First-principles data

Ti3MoCo2 (Fmm2) | r2SCAN | V/N 14.2 A^3/atom
Sr2OI2 (Ibam) | SCAN+rVV10 | V/N 31.5 A^3/atom; vs lab value: volume = 31.09 Å³/atom (173 K, diffraction)